HSE06@PBE gives α-magnesium dihydride (100) [No. 136] (9.0 Å film) an electron affinity χ of 2.3 eV.
DFT (LDA) predicts that the neutral point defect V<sub>Al</sub> in CdZnAl<sub>4</sub>O<sub>8</sub> [No. 216] (28-atom cell) has a total spin magnetic moment of the cell of 3 μ_B and a largest single-site spin moment (m<sub>max</sub>) of 0.308 μ_B.
BLYP predicts that the point defect Cd<sub>Al</sub> in LiRhAl<sub>2</sub> [No. 225] (1 in 16) has a near-Fermi-level density of states (DOS, window half-width ≈ 0.4 eV) of 0.371 states/eV per atom.
DFT-PBEsol predicts that a neutral Ge vacancy (site 4 of 5) in SiGe5N8 [Pm] (28-atom cell) (remark: doubtful) has a largest single-site spin moment (m<sub>max</sub>) of 0.703 μ_B.
PBE+D3(BJ) predicts that HfSnS<sub>2</sub>Se<sub>2</sub> [No. 10] has a volume per atom of 24 Å³/atom.
PBE+D3(BJ) predicts that cubic gallium(III) antimonide (remark: doubtful: so small a gap may close between the k-points) has a computed energy gap of 0.1 eV. In experiments on it, the band gap is 0.7 eV (sphalerite).
SevenNet-0 (machine-learned potential) gives the neutral point defect V<sub>Zr</sub> (8-fold site) in Zr<sub>3</sub>GeO<sub>8</sub> [No. 121] (24-atom cell, from the pure elements) an E<sub>form</sub> of 16.3 eV.
DFT-r2SCAN predicts that theta-aluminum(III) oxide (110) (8.6 Å film) (remark: doubtful: it includes the strain energy of another functional's geometry) has a surface formation energy of 2.1 J m⁻². As measured, Al2O3 (phase not stated) has a mean surface energy of 0.905 J/m² (polycrystal).
DFT-r2SCAN predicts that a two-dimensional crystal of gallium monoselenide (GaSe) has an electron affinity χ of 3.4 eV.
DFT-PBEsol predicts that the neutral point defect V<sub>W</sub> in a sheet of tungsten(IV) sulfide (WS<sub>2</sub>) (36-atom cell) has an ionization potential of 5.6 eV.
DFT (LDA) gives the (100) surface of Ga4AlP5 [I-4m2] (7.8 Å film) (remark: doubtful: it includes the strain energy of another functional's geometry) a surface formation energy of 1.0 J m⁻².
DFT-PBE gives a neutral Sb-on-Ga antisite (next to 4 Sb) in Ga3AsSb2 [I-4m2] (30-atom cell, from the pure elements) (remark: doubtful: it includes the strain energy of another functional's geometry) an E<sub>form</sub> of 2.2 eV.
DFT-PBE gives a two-dimensional crystal of NbWS<sub>2</sub>Se<sub>2</sub> an E<sub>vac</sub> − E<sub>F</sub> of 5.8 eV.
DFT-PBE predicts that the neutral point defect V<sub>Tl</sub> in thallium monochloride (TlCl) [No. 225] (32-atom cell) has an average outward relaxation of the first-neighbor shell around the defect of 0.099 angstrom and a displacement d<sub>max</sub> of the most displaced host atom of 0.099 angstrom.
HSE06@PBE gives t-hafnium(IV) oxide a computed direct gap E<sub>g</sub>,dir of 6.548 eV. In experiments on HfO2 (monoclinic, P21/c), the smallest direct gap is 5.61 eV (powder, 300 K, diffuse reflectance).
SevenNet-l3i5 (machine-learned potential) gives Lu4MgHgS8 [F-43m] a volume per atom of 24 Å³/atom.